Computed values

GePdPt (P6_3mc, no. 186) by GGA-PBEsol -> intrinsic resistivity at 300 K 8.0 μΩ·cm
Ag2Al4MoNb (P-4m2, no. 115) by r2SCAN+SOC -> volume 16.0 A^3/atom
FeIr2Rh (I-4m2, no. 119), external pressure of 6 GPa by LDA (remark: doubtful) -> volume 12.6 A^3/atom
HfTa2WO10 (P4mm) by r²SCAN -> volume 14.4 A^3/atom
Cl3K2Tl (Immm, no. 71) by HSE -> formation enthalpy -1.75 eV/atom
AlBP2 (R3m, no. 160), -1% [0001] uniaxial strain by r²SCAN -> cell parameter a 3.533 angstrom, lattice parameter c 17.65 angstrom, D_calc 2.604 g/cm³, mean distance to the closest neighbouring atom 2.077 angstrom, shortest Al–neighbor distance in the first coordination shell 2.258 angstrom, largest Al–ligand distance in the first coordination shell 2.347 angstrom
Au6CdPd (I4/mmm, no. 139) by r²SCAN -> average DOS within approximately ±0.2 eV of the Fermi level 0.322 states/eV per atom
SeSn3Te2 (Immm, no. 71) by GGA-PBEsol -> lowest zone-center optical phonon frequency (negative if imaginary) -51.22 cm⁻¹
Ca2Co4GeSbSi2 (Amm2, no. 38) by SevenNet-l3i5 (machine-learned potential) -> formation enthalpy -0.54 eV/atom
MgRh2Si (Fm-3m, no. 225) by GGA-PBEsol -> bulk modulus B 201 GPa
Mn2Sb2Yb (P-3m1, no. 164) by AM05+U (remark: 4f moments left out) -> average DOS within approximately ±0.2 eV of the Fermi level 0.377 states/eV per atom, maximum site-projected spin moment 3.636 μB; vs observed: ordered moment = 3.6 μB (trigonal CaAl2Si2-type, for Mn, neutron diffraction)
BaZnCu (P-6m2) by LDA -> formation enthalpy -0.07 eV/atom
Zr2TiTe6 (R-3) by rVV10 -> average DOS within approximately ±0.4 eV of the Fermi level 0.485 states/eV per atom, highest zone-center phonon frequency of the computed cell 217.8 cm⁻¹
Ni3PtSc2 (R-3m, no. 166) by SevenNet-l3i5 (machine-learned potential) -> C44 44.50 GPa, Hill-averaged Poisson ratio 0.353, vL (polycrystal) 5.009 km s⁻¹, transverse elastic wave velocity in the polycrystal 2.387 km s⁻¹, Debye characteristic temperature from elastic data 326.5 K
MoNZr (P4/nmm, no. 129) by HSE -> volume 13.3 A^3/atom
BaCoLa2 (R3m, no. 160) by HSE -> volume 37.9 A^3/atom